Q: What does r2SCAN give for a (100)-oriented Zr₂PdSi₂ surface (Immm) (film 5.7 angstroms in thickness)?
A: The average DOS within approximately ±0.2 eV of the Fermi level is 0.619 states/eV per atom.

Q: What does WC give for a (010)-oriented ordered Hf₀.₅Ti₀.₅N surface (Pmmn) (film 4.4 angstroms in thickness) (remark: doubtful: it includes the strain energy of another functional's geometry)?
A: The E_surf is 1.76 J/m^2.

Task: estimate the HSE06 result for a (010)-oriented ordered MoSi₀.₅Ge₁.₅ surface (Cm) (film 4.9 angstroms in thickness).
Answer: calculated band-gap energy 0.00 eV

Q: What does r2SCAN+SOC give for a neutral Ta-on-Mo antisite in Ta₂Mo (I4/mmm) (supercell of 27 atoms, under tantalum-rich conditions)?
A: The defect formation enthalpy ΔH_f is 0.22 eV.

Task: estimate the HSE06 result for Sr₃Al₁₁ (Immm).
Answer: average DOS within approximately ±0.4 eV of the Fermi level 0.338 states/eV per atom

Q: What does r2SCAN+rVV10 give for Hf-site In in Co₂HfSi₂ (I4/mmm) (doped with 20% indium)?
A: The average DOS within approximately ±0.4 eV of the Fermi level is 0.486 states/eV per atom.

Q: What does PBEsol give for CdCN2 (R-3m)?
A: The volume per atom is 13.0 Å^3/atom.
In the lab, it shows a volume of 13.10 Å³/atom (diffraction).

Q: What does HISS give for Se-site P in Ta₂CrS₅Se (Cm) (substituted fraction x = 1/4)?
A: The total magnetization of the cell is 9 μ_B and the highest spin moment of any atom is 2.931 μ_B.

Task: estimate the r2SCAN+rVV10 result for a neutral Ba vacancy (site 2 of 2) in Ba2NiP (R3m) (28-atom cell, from the pure elements).
Answer: defect formation enthalpy ΔH_f 1.98 eV

Task: estimate the HISS result for a (0001)-oriented RhCu₃Ga₃ surface (P6₃/m) (film 4.1 angstroms in thickness).
Answer: work function 4.45 eV

Task: estimate the r2SCAN result for a neutral Sc-on-La antisite in LaScPd₆ (P4/mmm) (supercell size: 32 atoms).
Answer: average DOS within approximately ±0.4 eV of the Fermi level 0.458 states/eV per atom

Q: What does PBEsol give for C-site Ge (next to 1 Si and 3 Ti) in Ti₂SiMoC₄ (P3m1) (substituted fraction x = 1/16)?
A: The substitution energy E_sub is 2.42 eV.